Computed values

Sn2Cu2La (space group P4/nmm) was studied in PBE, where its cell volume per atom equals 21.9 Å³ per atom. In experiments on it, the volume is 20.94 Å³/atom (diffraction).

The (110) surface of zinc-blende GaP (space group F-43m) (11.7 Å film) was studied in WC, where its valence band maximum below the vacuum level equals 5.32 eV. Experiment gives it an ionisation energy of 6.01 eV ((110) face).

A neutral Mo_{i} center in MoTaSe3Te (space group P3m1) (24-atom cell, from the pure elements) was studied in rev-vdW-DF2, where its energy of formation equals 1.25 eV.

the (010) orthorhombic MgSiN2 surface (9.7 Å film) was studied in PBEsol, where its CBM depth below vacuum equals 2.61 eV.

Sb substituting for Sn in HfSnSi2O8 (space group I-4m2) (1 in 4) was studied in PBE, where its cell parameter a equals 6.630 angstrom, its c equals 6.060 angstrom, its ⟨d⟩ from the doped site to its 8 NNs equals 2.259 angstrom and its volume change per atom equals 0.918 %.

Within PBE+D3(BJ), a two-dimensional structure of MoSSe (space group P-3m1) (2 layers) is found to have a CBM depth below vacuum of 3.68 eV.

Within PBEsol, Sb substituting for Te in a sheet of WTe2 (under +1% of biaxial strain in its plane, 7.14% Sb) is found to have a thickness t measured between outermost atomic centres of 3.813 angstrom, a ⟨d⟩ from the doped site to its 3 NNs of 2.765 angstrom and an areal strain based on area per atom of 0.000 %.

Within RPBE, the (110) NiPt2Fe surface (space group Pmmm) (8.6 Å film) is found to have a work function Φ of 4.80 eV.

Within PBE+D3(BJ), a two-dimensional structure of 1T-SnSSe (1 layer) is found to have an energy of cleavage of 0.34 J/m^2.

Within PET-OMat-S (machine-learned potential), the (110) surface of chalcopyrite AgGaS2 (space group I-42d) (6.0 Å film) is found to have a surface formation energy of 0.35 J/m^2.

ZnMg2O3 (space group P2_1/m) was studied in r2SCAN, where its calculated VBM–CBM gap equals 4.09 eV.

Within PBEsol, the (010) Re4KRbAs4 surface (space group C2/m) (4.0 Å film) (remark: doubtful: it includes the strain energy of another functional's geometry) is found to have a surface formation energy of 1.30 J/m^2.

Within PET-OMat-S (machine-learned potential), the (11-20) surface of La2ScFeO6 (space group P-6m2) (7.6 Å film) (remark: not the ground state) is found to have a surface formation energy of 0.68 J/m^2.

The (11-20) surface of L11 NiCu (space group R-3m) (4.9 Å film) was studied in PBEsol, where its surface formation energy equals 2.46 J/m^2.

A (110) thin film of AlCo (about 8 Å thick) was studied in PBE, where its work function Φ equals 4.69 eV.

Within PBE+D3(BJ), a two-dimensional structure of BiSbTe3 (space group Cm) (2 layers) is found to have an energy of cleavage of 0.46 J/m^2.

Within LAK, a neutral V_{As} center (site 4 of 5) in Al3In2As5 (space group Cm) (30-atom cell) (remark: doubtful) is found to have a M_tot per cell of 0.111 μ_B and a maximum site-projected spin moment of 0.021 μ_B.

LuNi2B2C (space group I4/mmm) was studied in PBE, where its D(E) averaged from about 0.2 eV below to about 0.2 eV above EF equals 0.507 states/eV per atom.

Within PBE+D3(BJ), a two-dimensional structure of InTe (space group P-6m2) (3 layers) is found to have a valence band maximum below the vacuum level of 4.82 eV.

A Sn_{Al} center in TaAlBa2O6 (space group P4/mmm) (1 in 4) was studied in PBE, where its cell parameter a equals 4.065 angstrom, its c equals 8.108 angstrom, its ⟨d⟩ from the doped site to its 6 NNs equals 2.103 angstrom and its volume change per atom equals 1.865 %.

Ti substituting for Ta in TaMoN2 (space group P-6m2) (1 in 9) was studied in PBE (remark: doubtful: it includes the strain energy of another functional's geometry), where its ΔE_sub equals -1.58 eV.

Within r2SCAN, the (100) W2Ta2CN3 surface (space group Imm2) (7.3 Å film) is found to have a D(E) averaged from about 0.2 eV below to about 0.2 eV above EF of 0.441 states/eV per atom.

GaIn3As2Sb2 (space group Pm) was studied in r2SCAN, where its formation enthalpy equals -0.01 eV per atom.

Within HSE06@PBE, a (111) film of Na2S (about 11 Å thick, with Ag for the outermost Na) is found to have a CBM depth below vacuum of 4.30 eV.